Simulation summary

Crystal, Space group, Case, Theory, Remark, Formation enthalpy [eV/atom], experiment
non-modulated tetragonal FeGaNi2, -, -, PBEsol, -, -0.2, -
As5O14Sb3, P-1, -, r2SCAN, doubtful: it includes the strain energy of another functional's geometry, -1.3, -
C12H8N2S4, P-1, -, r²SCAN+D3(BJ), -, 0.0, -
In8As7Sb, P-4m2, -, SevenNet-0 (machine-learned potential), -, -0.2, -
Y2CBrCl, Cm, Cm order, rev-vdW-DF2, -, -1.6, -
Br6CsTc, R-3m, -, r2SCAN, -, -0.9, -
Cu2SSe3Zn2, Cmmm, -, PBEsol, -, -0.3, -
VTaGe, I4/mmm, -, MACE-MPA-0 (machine-learned potential), -, -0.1, -
CaGe2Mg2, I4/mmm, -, LDA, -, -0.5, -
In3Mn4W, P4/mmm, -, r2SCAN, doubtful: it includes the strain energy of another functional's geometry, 0.2, -
CsPSr, P4/nmm, -, PBEsol, -, -0.7, -
EuLi4P3, P4/mmm, -, r2SCAN, -, -0.9, -
Al6CoGe2, P-62m, ordered P-62m structure with 42% unlike-atom pairs, LDA, doubtful: it includes the strain energy of another functional's geometry, 0.0, -
MnS2, R-3m, -, rev-vdW-DF2, -, -0.7, "MnS2 (Pa-3): formation enthalpy = -210 kJ/mol (298 K, thermochemical tables)"
Zr4S6SeTe, P3m1, -, MACE-MPA-0 (machine-learned potential), doubtful: it includes the strain energy of another functional's geometry, -1.4, -
Ag2ZnSnS3Te, Cm, Cm order with 50% unlike pairs, PET-OMat-S (machine-learned potential), -, -0.3, -
TiNbC, P-3m1, P-3m1 order with 12% unlike pairs, r²SCAN+rVV10, doubtful: it includes the strain energy of another functional's geometry, -0.7, -
BaHf3O9Pb2, Cmmm, -, LDA, doubtful: it includes the strain energy of another functional's geometry, -3.2, -
In2SeTe, P3m1, -, PET-OMat-S+D3(BJ) (machine-learned potential), -, -0.4, -
TiPtIn, P63/mmc, -, HSE06, doubtful: it includes the strain energy of another functional's geometry, -0.7, -
O2SSbZr4, P-6m2, -, PBEsol, -, -1.8, -
Ag2Pb2Sr, P4/nmm, -, OFR2, -, -0.2, -
Cd3S3SnTe, Amm2, -, PET-OMAD-S (machine-learned potential), -, -0.4, -
NiTi7, I4/mmm, -, LDA, -, 0.0, -